Calculated properties

MgLu3O (space group Pm-3m) by OFR2 → density of states within about 0.4 eV of the Fermi level 0.591 states/eV per atom
Hf4PdCu (space group P4/mmm) by HSE06 hybrid DFT → calculated band gap 0.00 eV
Pb4Se2STe (space group Cmmm) by r2SCAN-L → calculated band gap 0.61 eV
Sb2OSe2 (space group Cmc2_1) by HSE06 hybrid DFT → calculated band gap 0.85 eV
RbAg2RhF6 (space group R-3), +1.6% biaxial strain in the (11-20) plane by r2SCAN meta-GGA (remark: without LO-TO splitting) → top optical phonon 513 cm-1
CaMgAgEu (space group F-43m) by LDA+U+SOC (remark: not the ground state) → density of states within about 0.2 eV of the Fermi level 0.802 states/eV per atom, largest spin moment on one atom 6.736 μB, largest orbital moment on one atom, in size 0.027 μB
La2CuNiSb2 (space group P-6m2) by r2SCAN meta-GGA → density of states within about 0.2 eV of the Fermi level 0.773 states/eV per atom, Drude plasma energy (mean over directions) 2.246 eV, Drude plasma energy (in the basal plane) 2.557 eV, Drude plasma energy (along c) 1.434 eV, resistivity times mean free path, ρλ (mean over directions) 22.75 10⁻¹⁶ Ω m², resistivity times mean free path, ρλ (in the basal plane) 18.22 10⁻¹⁶ Ω m²
Au2GeSb (space group R3m) by MACE-MPA-0 (machine-learned potential) → elastic constant C44 12.67 GPa, Poisson's ratio (Hill average) 0.449, longitudinal speed of sound in a polycrystal 2.726 km/s, transverse speed of sound in a polycrystal 0.832 km/s, elastic Debye temperature 100.2 K
ScZn2 (space group Fd-3m) by PET-MAD-S 1.6 (machine-learned potential) → elastic Debye temperature 373.1 K
GaN (gallium mononitride) by GFN1-xTB (tight binding) → volume 13.0 Å³/atom; vs observed: volume 11.52 Å³/atom (diffraction)
chalcopyrite CGSe (space group I-42d), +1.6% uniaxial strain along [100], other dimensions held by DFT (PBEsol) → lowest optical phonon at the zone centre (negative if imaginary) 64.37 cm⁻¹
BiAuF6 (space group Fm-3m) by HSE06 hybrid DFT (remark: doubtful: a missing or small moment may come from starting with too little spin, or none) → lowest optical phonon at the zone centre (negative if imaginary) -693.1 cm⁻¹
HfV3P2 (space group I4mm) by WC → volume 13.7 Å³/atom
Cs2SeI4 (space group I4/mmm), -3% biaxial strain in the (001) plane by DFT (PBEsol) → energy relative to the unstrained cell 4.177 meV/atom, mean in-plane stress, positive in tension -0.503 GPa
Ba4CuAg7 (space group Fmm2) by SevenNet-0 (machine-learned potential) → volume 30.5 Å³/atom
BeCuGaSe3 (space group Cm) by PBEsol+D3(BJ) → volume 19.4 Å³/atom
LaPtGa (space group P6_3/mmc) by DFT (PBEsol) → resistivity times mean free path, ρλ (along c) 12.01 10⁻¹⁶ Ω m²
CaBi2TiO6 (space group R3) by r2SCAN meta-GGA → volume 14.1 Å³/atom
ZnAu (space group R-3m), 4 + 4 superlattice by r2SCAN+SOC → density of states within about 0.4 eV of the Fermi level 0.282 states/eV per atom
ScBrI2 (space group C2/m) by BEEF-vdW → energy of formation -1.56 eV/atom
GaNbO4 (gallium orthoniobate) (space group F-43m), +1.5% uniaxial strain along [110] by LAK → volume 25.9 Å³/atom; vs observed: unstrained GaNbO4 (C2): volume 12.59 Å³/atom (diffraction)
Sc8Zr2MgZn (space group I4/mmm) by MACE-MPA-0 (machine-learned potential) → volume 23.2 Å³/atom
GeNbSi2C3Sn (space group Cm), on the lattice of GePbSi2C3Sn by PET-MAD-S 1.6 (machine-learned potential) (remark: without LO-TO splitting) → top optical phonon 644 cm-1
CuAgGa4As2S4 (space group C222) by DFT (PBEsol) → bulk modulus 74 GPa